DFT results

Q: What does r2SCAN+rVV10 give for Bi4AuPd (space group I4/mcm, no. 140)?
A: The EFG Vzz (Pd) is -0.64 ×10²¹ V/m², the η of the EFG at Pd is 0.00, the Pd quadrupolar coupling magnitude is 10.2 MHz, the Pd NQR frequency ν_NQR (highest line) is 3.05 MHz, the EFG Vzz (Bi) is 11.6 ×10²¹ V/m² and the η of the EFG at Bi is 0.81.

Task: estimate the r²SCAN result for La8Cu7O19 (space group C2/c).
Answer: elastic stiffness constant C11 220 GPa, elastic stiffness constant C12 106 GPa, elastic stiffness constant C13 94.1 GPa, elastic stiffness constant C22 269 GPa, elastic stiffness constant C23 94.5 GPa and elastic stiffness constant C33 244 GPa

Task: estimate the r²SCAN result for ZnSe2O5 (space group Pbcn, no. 60).
Answer: shear elastic modulus 31.0 GPa, Young's modulus 80.9 GPa, Poisson's ratio (μ) 0.31, density ρ 4.69 g/cc, bulk modulus 68.9 GPa and universal anisotropy factor AU 0.35

Task: estimate the r²SCAN result for YGd2N3 (space group P-3m1, no. 164).
Answer: gadolinium site moment 6.92 μB

Task: estimate the r²SCAN result for FeMnSc (space group Imma, no. 74).
Answer: unscreened plasma frequency 2.31 eV, square root of the mean-square Fermi velocity 1.75 ×10⁵ m/s, ρλ 16.7 ×10⁻¹⁶ Ω m², ħω_p,min 2.02 eV, largest intraband plasma frequency 2.54 eV and resistivity × MFP along the best axis 14.5 ×10⁻¹⁶ Ω m²

Q: What does HSE give for CuK2GeBr5 (space group Cmc21, no. 36)?
A: The theoretical energy gap is 2.52 eV.

Q: What does r2SCAN+U+rVV10 give for FeAgBrCl3 (space group P1, no. 1)?
A: The conduction-band density-of-states effective mass is 7.9 m₀, the electron effective density of states (Nc) at 300 K is 5.6e+20 per cm³, the separation between the lowest conduction band and the next one of the same spin is 0.02 eV, the mh is 5.5 m₀, the valence band DOS mass is 6.0 m₀ and the 300 K effective density of valence-band states NV is 3.7e+20 per cm³.

Q: What does r2SCAN+rVV10 give for C10H6AgNO2 (space group C2/c, no. 15)?
A: The bulk modulus divided by modulus of rigidity is 3.02, the vl is 3.71 km/s, the sound velocity vT (shear mode) is 1.78 km/s, the mean sound velocity vm is 2.00 km/s, the Debye temp. is 277 K and the minimum lattice thermal conductivity is 0.87 W m⁻¹ K⁻¹.

Task: estimate the r²SCAN result for BaPtCd2 (space group Cmcm).
Answer: cell volume per atom 26.1 A^3/atom

Task: estimate the r2SCAN with spin–orbit coupling result for HfAs8O18 (space group C2/c).
Answer: energy separation of the spin-split valence bands 0.00 meV, spin-splitting parameter α of the valence band 0.00 eV Å, conduction band spin-splitting energy 0.00 meV and spin-splitting strength α in the conduction band 0.00 eV Å

Q: What does r²SCAN give for Nb7Ir6 (space group R-3m)?
A: The mean Bader atomic volume of niobium is 14.6 Å^3 and the mean Bader atomic volume of iridium is 18.7 Å^3.

Task: estimate the r²SCAN result for In2CuMg (space group P4mm, no. 99).
Answer: average Bader charge of Mg 1.48 e, average Bader charge of Cu -1.13 e and average Bader charge of In -0.18 e

As measured, MnBr2 (P-3m1) has a band gap of 4.4 eV (film, 1 layer, 1.7 K, scanning tunnelling spectroscopy) and a band gap of 5.1 eV (film, 2 layers, 1.7 K, scanning tunnelling spectroscopy).
Q: What does GW (G0W0@r2SCAN) give for MnBr2 (space group P-3m1, no. 164)?
A: The theoretical smallest valence-to-conduction band separation at the same k-point is 5.40 eV, the theoretical band gap including spin-orbit coupling is 5.09 eV, the quasiparticle renormalization factor Z at the VBM is 0.79 and the QP weight at the CBM is 0.75.

Q: What does r²SCAN give for Mg5YSr4 (space group P4/mmm, no. 123) (remark: metallic, and in good metals electrons carry most of the heat)?
A: The bulk modulus divided by modulus of rigidity is 1.61, the vl is 4.03 km/s, the sound velocity vT (shear mode) is 2.35 km/s, the mean sound velocity vm is 2.61 km/s, the Debye temp. is 238 K and the minimum lattice thermal conductivity is 0.46 W m⁻¹ K⁻¹.

Task: estimate the r2SCAN+rVV10 result for ThInNaCl6 (space group P-31c, no. 163).
Answer: EFG Vzz (Na) 0.046 ×10²¹ V/m², η of the EFG at Na 0.00, Na quadrupolar coupling magnitude 0.117 MHz, Na NQR frequency ν_NQR (highest line) 0.058 MHz, EFG Vzz (In) 0.56 ×10²¹ V/m² and η of the EFG at In 0.00

Q: What does r2SCAN+U give for MnBaSi3O9 (space group P-6c2, no. 188)?
A: The 5p orbital population per Ba atom (occupied states) is 5.9, the centroid of the occupied Ba 5p PDOS (E_VBM = 0) is -10.36 eV, the 3d orbital population per Mn atom (occupied states) is 4.7, the centroid of the occupied Mn 3d PDOS (E_VBM = 0) is -3.92 eV, the 3p orbital population per Si atom (occupied states) is 0.9 and the centroid of the occupied Si 3p PDOS (E_VBM = 0) is -4.60 eV.

Q: What does r²SCAN give for Pd2Te (space group Pnma)?
A: The optical absorption per unit volume of a small spherical particle in water between 400 and 700 nm is 22 μm²/μm³ and the optical absorption per unit volume of a small spherical particle in water between 700 and 1350 nm is 5.8 μm²/μm³.

Q: What does r2SCAN+rVV10 give for PaAgSrS4 (space group Imma, no. 74)?
A: The VB1–VB2 splitting is 0.54 eV.

Q: What does r2SCAN+rVV10 give for Y2SnS4 (space group C2/m)?
A: The elastic stiffness constant C46 is -1.4 GPa.

Task: estimate the r2SCAN+U result for Fe3Na7O8 (space group P-1, no. 2).
Answer: average Bader charge of Na 0.86 e, average Bader charge of Fe 1.71 e and average Bader charge of O -1.40 e

Q: What does r2SCAN+U shifted to the HSE06 gap give for hexagonal CoSrO3?
A: The refractive index perpendicular to the c axis at 589 nm is 2.42 and the refractive index along the c axis at 589 nm is 2.82.

Task: estimate the r2SCAN shifted to the HSE06 gap result for Ti3PbBa4O12 (space group Im-3m, no. 229).
Answer: refractive index in the long-wavelength limit 2.25, electronic dielectric constant 5.06, index of refraction at 589 nm 2.34, reciprocal dispersive power 18, direct absorption onset at α = 1 μm⁻¹ 3.56 eV and theoretical absorption onset relative to the band gap 0.62 eV

Task: estimate the r²SCAN result for VGa12Al6 (space group R-3).
Answer: EFG Vzz (V) 0.94 ×10²¹ V/m², η of the EFG at V 0.00, V quadrupolar coupling magnitude 1.19 MHz, V NQR frequency ν_NQR (highest line) 0.254 MHz, EFG Vzz (Al) -3.10 ×10²¹ V/m² and η of the EFG at Al 0.58

Q: What does r²SCAN give for NbBa3NaO6 (space group R-3c, no. 167)?
A: The 5p orbital population per Ba atom (occupied states) is 5.9, the centroid of the occupied Ba 5p PDOS (E_VBM = 0) is -10.54 eV, the 4d orbital population per Nb atom (occupied states) is 2.6, the centroid of the occupied Nb 4d PDOS (E_VBM = 0) is -2.83 eV, the 2p orbital population per O atom (occupied states) is 5.2 and the centroid of the occupied O 2p PDOS (E_VBM = 0) is -1.32 eV.